Calculated properties

PET-OMat-S (machine-learned potential) predicts that Zn₂AuZr in #216 has an E_form of -0.37 eV/atom.
hybrid DFT (HSE06) predicts that Al₅Ru₆Mo in #71 has a calculated energy band gap of 0.00 eV.
hybrid DFT (HSE06) gives Bi₃Pd₂Sr₂(100) surface in #12 (5.3-Å-thick slab) (remark: doubtful: it includes the strain energy of another functional's geometry) a surface energy γ of 0.40 J/m^2.
DFT-PBEsol gives a neutral nickel-on-iridium antisite defect (8-fold site) in Al₄NiPtIr₂ in #99 (supercell of 32 atoms) a DOS within ~0.4 eV of E_F of 0.318 states/eV per atom.
hybrid DFT (HSE06) gives Pd₃Mn₂ in #139 (remark: not the ground state) a DOS within ~0.4 eV of E_F of 0.271 states/eV per atom, a spin polarisation in the vicinity of the Fermi level of -17.96 % and a maximum local spin moment of 4.412 μ_B. When Pd3Mn2 (phase not stated) is measured, the ordered moment is 4.3 μB (for Mn, neutron diffraction).
hybrid DFT (HSE06) gives RuMnTa₂ in #123 a DOS within ~0.2 eV of E_F of 0.259 states/eV per atom and a maximum local spin moment of 0.004 μ_B.
r2SCAN+rVV10 gives a lithium dopant on a tin site in 2H-SnS₂ in #164 (1/9 substitution) (remark: doubtful: the moment doesn't fit the electron count, so bands are partly filled on this k-mesh) a calculated largest E_g near the Fermi energy of 0.987 eV and a calculated energy gap between occupied and unoccupied states of 0.000 eV. In experiments on undoped SnS2 (berndtite, P-3m1), the band gap is 2.1 eV.
HSE06+D3 predicts that a sheet of ordered MoS₀.₅Se₀.₅Te in #12 (1 monolayer) (remark: doubtful) has an E_vac − E_CBM of 4.34 eV.
HSEsol predicts that Al₃Cu₂Ca in #191 has a calculated energy band gap of 0.00 eV.
DFT (r2SCAN) predicts that Ag substituting for Au in KAuC2 in P4/mmm (1 in 8) has an a-axis lattice constant of 4.252 Å, a unit cell dimension c of 5.205 Å, a mean dopant–neighbour distance over the 2 closest atoms of 2.003 Å and a per-atom volume change ΔV/V_0 of 0.201 %.
DFT (r2SCAN) gives Pb4Ti2ZrSnO12 in Fmm2 (remark: doubtful: two programs disagree under PBEsol) an electron effective mass of 1.78 m_0.
r2SCAN+rVV10 gives the (100) surface of HfZrGa2 in I-4m2 (9.6 Å film) a vacuum work function of 4.03 eV.
DFT (LDA) predicts that ordered Hf₀.₂₅Zr₀.₂₅Ti₀.₅NbGe in #38 (remark: doubtful: it includes the strain energy of another functional's geometry) has a mixing energy relative to HfTiNb₂Ge₂ and ZrTiNb₂Ge₂ in the I4mm structure of 0.089 meV per atom.
EV93 predicts that TiP₂S₆ in #146 has a harmonic average of the effective mass of holes over crystal directions of 1.421 m_0.
evGW0@r2SCAN gives LaSrNaF₆ in #143 a calculated largest E_g near the Fermi energy of 12.04 eV and a calculated energy gap between occupied and unoccupied states of 12.04 eV.
PET-MAD-S 1.6 (machine-learned potential) predicts that Zr substituting for Ti in HfTiCu2Ge4 in P4mm (1 in 4) has a substitution energy of -0.65 eV.
LAK gives ordered PbS₀.₅Se₀.₅(110) surface in #141 (10.6-Å-thick slab) an E_vac − E_VBM of 4.54 eV.
hybrid DFT (HSE06) gives the (001) surface of LaPd4Ge2 in P42/mnm (7.9 Å film) a vacuum work function of 3.88 eV.
DFT (r2SCAN) predicts that a neutral ruthenium vacancy in RuMo₂NbN₄ in #156 (supercell of 32 atoms) has an average outward relaxation of the first-neighbor shell around the defect of 0.027 Å and a greatest distance moved by any host atom of 0.180 Å.
HISS gives Ga₄Pt₂RhBa(10-10) surface in #166 (6.1-Å-thick slab) a calculated energy band gap of 0.00 eV.
r2SCAN+SOC gives Al₂HfSc₄(10-11) surface in #166 (12.3-Å-thick slab) a DOS within ~0.2 eV of E_F of 1.031 states/eV per atom.
mBEEF predicts that SnZnIrSr in #160 (remark: doubtful: it includes the strain energy of another functional's geometry) has an E_form of -0.43 eV/atom.
hybrid DFT (HSE06) gives the (010) surface of In3Al2P5 in C2/m (3.7 Å film) a calculated minimum direct band gap of 0.721 eV. Experimentally, In3Al2P5 (alloy, P63mc) has a band gap of 2.23 eV (nanostructure, 300 K, photoluminescence).
hybrid DFT (HSE06) gives Hf₂Te₃ in #148 a DOS within ~0.2 eV of E_F of 0.317 states/eV per atom.